TaSnS4 [P2/m] by r2SCAN+D3(BJ) => ΔH<sub>f</sub> -0.9 eV atom⁻¹
TiSi [Cmmm] by PBEsol => a-axis length 3.632 angstrom, b lattice parameter 4.103 angstrom, cell parameter along the c axis 3.788 angstrom
Al<sub>3</sub>As<sub>3</sub>N<sub>8</sub> [Pm], Va<sub>N</sub> (q = 0) (site 4 of 8), 28-atom supercell by PBE => average outward breathing displacement of the defect's nearest neighbours 0.092 angstrom, maximum atomic displacement in the host lattice 0.469 angstrom
stishovite (SiO2) [P42/mnm], (001) surface, 6.7 Å film by HSE06@PBE => theoretical VBM–CBM gap 4.4 eV; vs experiment: bulk SiO2 (P42/mnm): optical gap = 8.75 eV (single crystal, 290 K, optical absorption threshold)
Ge2Sb2S2Te3 [Cm] by PET-MAD-S 1.6 (machine-learned potential) => maximum zone-centre phonon frequency ω<sub>max</sub> of the modelled cell 254.9 cm-1
AlB<sub>2</sub>P<sub>2</sub>As [P3m1] by PBE => theoretical VBM–CBM gap 0.5 eV
(001) TlNa surface [Fd-3m], slab thickness = 11.2 Å by PBEsol => theoretical VBM–CBM gap 0.0 eV
(010) GaIn<sub>2</sub>AsSb<sub>2</sub> surface [Imm2], slab thickness = 20.2 Å by SCAN (remark: doubtful: it includes the strain energy of another functional's geometry) => surface formation energy 0.5 J m-2